Calculated properties

Measurements on Li3Sb (Fm-3m) find a smallest direct gap of 3.1 eV (film, optical).
Q: What does r2SCAN give for lithium antimonide (Fm-3m, no. 225)?
A: The computed lowest direct band-gap energy E_dir is 3.166 eV.

Q: What does PBE0 give for MgHgS2 (P-4m2, no. 115) (-2% uniaxial strain along [001])?
A: The computed lowest direct band-gap energy E_dir is 2.869 eV.

When CdTe (P63mc) is measured, the band gap is 1.47 eV (film, UV-Vis absorption).
Task: estimate the SCAN result for wurtzite cadmium telluride.
Answer: computed lowest direct band-gap energy E_dir 1.053 eV

Measurements on unstrained GaP (F-43m) find a smallest direct gap of 2.78 eV (E0 end point of the alloy series).
Task: estimate the LDA result for gallium(III) phosphide (on the lattice of AlP).
Answer: computed lowest direct band-gap energy E_dir 1.672 eV

Experimentally, unstrained AlP (zincblende, F-43m) has a smallest direct gap of 3.58 eV (300 K).
Task: estimate the GW (G₀W₀@PBE) result for zinc-blende aluminium phosphide (F-43m, no. 216) (+2.4% biaxial strain in the (001) plane).
Answer: computed lowest direct band-gap energy E_dir 3.845 eV

When unstrained BaS (NaCl structure, Fm-3m) is measured, the smallest direct gap is 3.94 eV (2 K, at X).
Q: What does PBEsol give for rock-salt barium sulphide (Fm-3m, no. 225) (+1% biaxial strain in the (001) plane, other dimensions held)?
A: The computed lowest direct band-gap energy E_dir is 2.153 eV.

Measurements on Mg2Si (Fm-3m) find a smallest direct gap of 2.17 eV.
Task: estimate the TPSS result for antifluorite magnesium silicide (remark: doubtful: the gap is so narrow that the bands may be crossed or inverted).
Answer: computed lowest direct band-gap energy E_dir 2.043 eV

Q: What does PBE give for ScAlN2 (P3m1, no. 156) (-4.5% biaxial strain in the (0001) plane, other dimensions held)?
A: The computed lowest direct band-gap energy E_dir is 2.969 eV.

As measured, SiO2 (P42/mnm) at ambient pressure has an optical gap of 8.75 eV (single crystal, 290 K, optical absorption threshold).
Q: What does HSE06@PBE give for α-cristobalite silicon dioxide (P41212, no. 92) (at 1.5 GPa)?
A: The computed lowest direct band-gap energy E_dir is 7.588 eV.

Q: What does PBE give for tetragonal PbTiO3 (P4mm)?
A: The computed lowest direct band-gap energy E_dir is 2.556 eV.

Task: estimate the LDA result for Sc2GaN3 (Immm, no. 71).
Answer: computed lowest direct band-gap energy E_dir 1.603 eV

Task: estimate the r2SCAN+rVV10 result for ScGaPAs (R3m, no. 160).
Answer: computed lowest direct band-gap energy E_dir 1.607 eV

In experiments on AlN (P63mc), the band gap is 6.1 eV.
Task: estimate the PW91 result for aluminum nitride.
Answer: computed lowest direct band-gap energy E_dir 4.199 eV

Q: What does PBE give for antifluorite lithium telluride (+1.2% uniaxial strain along [111])?
A: The computed lowest direct band-gap energy E_dir is 3.086 eV.

Measurements on unstrained InP (sphalerite, F-43m) find a band gap of 1.3 eV.
Task: estimate the HSE03 result for indium(III) phosphide (+2.4% uniaxial strain along [111], other dimensions held).
Answer: computed lowest direct band-gap energy E_dir 1.073 eV

In the lab, NaCl (NaCl type, Fm-3m) at ambient pressure shows a band gap of 8.5 eV.
Q: What does r2SCAN give for rock-salt NaCl (Fm-3m) (at 4 GPa)?
A: The computed lowest direct band-gap energy E_dir is 6.540 eV.

Experimentally, unstrained CaS (Fm-3m) has a smallest direct gap of 5.34 eV.
Q: What does WC give for B1 calcium sulphide (-2% uniaxial strain along [001])?
A: The computed lowest direct band-gap energy E_dir is 2.937 eV.

When BaO (NaCl type, Fm-3m) at ambient pressure is measured, the smallest direct gap is 3.98 eV (single crystal, 2 K, direct gap at X point).
Q: What does LDA give for rock-salt BaO (Fm-3m) (at 1.5 GPa)?
A: The computed lowest direct band-gap energy E_dir is 1.663 eV.

Q: What does LDA give for Cs2PdC2 (P-3m1, no. 164)?
A: The computed lowest direct band-gap energy E_dir is 1.721 eV.

Task: estimate the HSE06@PBE result for α-boron suboxide (-2% biaxial strain in the (0001) plane).
Answer: computed lowest direct band-gap energy E_dir 2.922 eV

Measurements on GaAlO3 (alloy, R-3c) find a band gap of 6.45 eV (film, XPS energy-loss onset).
Task: estimate the HSE06@PBE result for GaAlO3 (R3m, no. 160) (+0.5% biaxial strain in the (0001) plane).
Answer: computed lowest direct band-gap energy E_dir 3.613 eV

Q: What does HSE06@PBE give for MgZn3Se4 (I-42m, no. 121)?
A: The computed lowest direct band-gap energy E_dir is 2.619 eV.

Experiment gives unstrained LiI (NaCl structure, Fm-3m) a band gap of 6.1 eV.
Q: What does PBE0 give for LiI (Fm-3m) (-2% uniaxial strain along [001])?
A: The computed lowest direct band-gap energy E_dir is 6.159 eV.

Task: estimate the WC result for Y2ScInN4 (R-3m, no. 166).
Answer: computed lowest direct band-gap energy E_dir 1.436 eV